Simulation summary

Task: estimate the r2SCAN result for the (001) S2 Sc5 surface (C2/c, monoclinic) (9.3 Å film).
Answer: density of states within about 0.2 eV of the Fermi level 1.196 states/eV per atom

Task: estimate the PBEsol result for neutral V_{Mg} (site 1 of 3) in Cd1 Mg3 O8 Zn4 (P3m1, trigonal) (48-atom cell, from the pure elements).
Answer: formation energy 8.08 eV

Task: estimate the rMS-RPBEl result for neutral V_{Ga} in Al3 Ga2 Mg3 Pd1 (P31m, trigonal) (27-atom cell).
Answer: density of states within about 0.4 eV of the Fermi level 0.361 states/eV per atom

Task: estimate the r²SCAN+D3(BJ) result for In2 Lu6 O5 S7 (P1, triclinic) (remark: doubtful: it includes the strain energy of another functional's geometry).
Answer: energy of mixing from Lu3InO6 and Lu3InS6 in the R-3 structure 118.7 meV/atom

Task: estimate the PBEsol result for Cs2 O4 U1 (I4/mmm, tetragonal).
Answer: volume 20.2 Å³/atom

Q: What does HISS give for Ca2Mg3Y (P4/mmm)?
A: The density of states within about 0.2 eV of the Fermi level is 0.731 states/eV per atom.

Task: estimate the r²SCAN+SOC result for Zn_{Sn} in Al1 Pd6 Sn2 (P-62m, hexagonal) (8.33% Zn).
Answer: density of states within about 0.4 eV of the Fermi level 0.336 states/eV per atom

Q: What does rev-vdW-DF2 give for neutral V_{Mo} (site 1 of 2) in C6 Cr3 Mo2 W1 (P3m1, trigonal) (48-atom cell, from the pure elements) (remark: doubtful: it includes the strain energy of another functional's geometry)?
A: The formation energy is 5.72 eV.

Task: estimate the LDA result for Ag1 Au1 Ba1 Mg1 (R3m, rhombohedral) (remark: doubtful: it includes the strain energy of another functional's geometry).
Answer: formation energy -0.44 eV/atom

Q: What does r2SCAN give for Ba1 Pt2 Zn4 (P42/mnm, tetragonal)?
A: The density of states within about 0.4 eV of the Fermi level is 0.277 states/eV per atom.

Q: What does PBEsol give for Ga1 Na1 O2 (I-42d, tetragonal)?
A: The median energy of the optical transitions is 8.917 eV.

Task: estimate the r²SCAN50 result for Co1 Li1 O4 P1 (C2/c, monoclinic).
Answer: calculated widest gap near the Fermi level 9.887 eV, calculated gap between filled and empty levels 9.887 eV and largest spin moment on one atom 2.778 μB
Measurements on Co1 Li1 O4 P1 (Pnma) find an optical gap of 4.6 eV (powder, main absorption edge in diffuse reflectance) and an ordered moment of 3.54 μB (for Co, at a low temperature, by neutron diffraction, on a single crystal).

Task: estimate the DD-RSH-CAM result for Hf substituting for Nb in KNbO3 (P4mm) (1 in 6).
Answer: calculated widest gap near the Fermi level 3.284 eV, calculated gap between filled and empty levels 0.000 eV, net spin moment of the cell 1 μB and largest spin moment on one atom 0.161 μB

Task: estimate the HSE06+D3 result for a free-standing 2D crystal of Pt3 S5 Se1 (Cm, monoclinic) (1 layer) (remark: doubtful).
Answer: ionization energy 6.65 eV

Task: estimate the HSE06 result for the (110) Cu1 Ru2 Sc3 surface (P4/mmm, tetragonal) (9.1 Å film).
Answer: calculated band gap 0.00 eV

Q: What does r2SCAN give for ordered Hf0.5Zr0.5B2 (P6/mmm, hexagonal)?
A: The lattice constant a is 3.151 Å, the lattice constant c is 7.035 Å, the density is 8.591 g/cm³, the mean distance to the nearest neighbour is 2.056 Å and the shortest distance between two atoms is 1.819 Å.

Task: estimate the PBEsol result for neutral V_{Ti} in Ge1 Ti3 (Pm-3n, cubic) (32-atom cell).
Answer: density of states within about 0.4 eV of the Fermi level 1.329 states/eV per atom

Task: estimate the MVS result for the (110) In1 Ni1 Ti1 Zn1 surface (F-43m, cubic) (6.6 Å film).
Answer: density of states within about 0.2 eV of the Fermi level 0.743 states/eV per atom

Q: What does PBEsol give for neutral C_{i} in Hf1 Ni2 Si3 (C2/m, monoclinic) (48-atom cell, from the pure elements)?
A: The formation energy is 2.16 eV.

Q: What does HISS give for Ca2 Cl1 Cs2 F3 H2 (Fmmm, orthorhombic)?
A: The mean electron effective mass is 0.52 m_e.

Task: estimate the PET-OMat-S (machine-learned potential) result for the (100) Ag5 Sn1 surface (Cmmm, orthorhombic) (6.3 Å film).
Answer: surface energy 0.72 J/m2

Q: What does PBEsol give for a thin (11-20)-oriented layer of Co2 Ir1 Ni1 (about 8 Å thick)?
A: The lattice constant a is 4.480 Å, the lattice constant b is 8.060 Å, the mean distance to the nearest neighbour is 2.404 Å and the height between the outermost atoms is 6.529 Å.

Task: estimate the PBEsol result for the (100) Cu2 Ge1 Se2 Te1 surface (Imm2, orthorhombic) (6.1 Å film).
Answer: surface energy 0.38 J/m2

Task: estimate the PBEsol result for ordered Co3Al2.5Ga1.5 (Pm, monoclinic).
Answer: density of states within about 0.4 eV of the Fermi level 0.712 states/eV per atom and energy of mixing from Co3Ga4 and Co3Al4 in the R-3m structure -10.67 meV/atom

Q: What does PBEsol+SOC give for the (100) surface of USbSe (P4/nmm) (4.1 Å film)?
A: The net magnetic moment is 0.85 μB/atom.

Task: estimate the HSE06 result for Br_{Se} in Th3P4-type La3Se4 (1 in 16).
Answer: substitution energy 1.02 eV

Q: What does PBE0 give for Ge_{Ga} (site 4 of 6) in As1 Ga3 P2 (P3m1, trigonal) (1 in 18)?
A: The calculated widest gap near the Fermi level is 1.041 eV, the calculated gap between filled and empty levels is 0.069 eV and the largest spin moment on one atom is 0.121 μB.

Task: estimate the BEEF-vdW result for a thin (11-20)-oriented layer of Ag2 Al1 Ba1 (about 11 Å thick (on the ordered crystal's own axes), with Au for the outermost Ag).
Answer: density of states within about 0.2 eV of the Fermi level 0.741 states/eV per atom

Task: estimate the PBEsol result for Ag2Cu3 (P4/nmm).
Answer: density of states within about 0.4 eV of the Fermi level 0.295 states/eV per atom

Task: estimate the r²SCAN+SOC result for neutral V_{Ta} in Ir5 Ta1 W4 (P4/mmm, tetragonal) (40-atom cell).
Answer: density of states within about 0.4 eV of the Fermi level 0.551 states/eV per atom

Task: estimate the r2SCAN result for Ge1 Mg2 Se4 (Fd-3m, cubic).
Answer: formation energy -0.87 eV/atom

Task: estimate the PBEsol+DMFT result for F_{O} (4-fold site) in Mo1 N2 Na4 O2 (P-1, triclinic) (1 in 8).
Answer: largest lasting moment of a d shell in the paramagnet 0.752 μB and largest instantaneous moment of a d shell 1.726 μB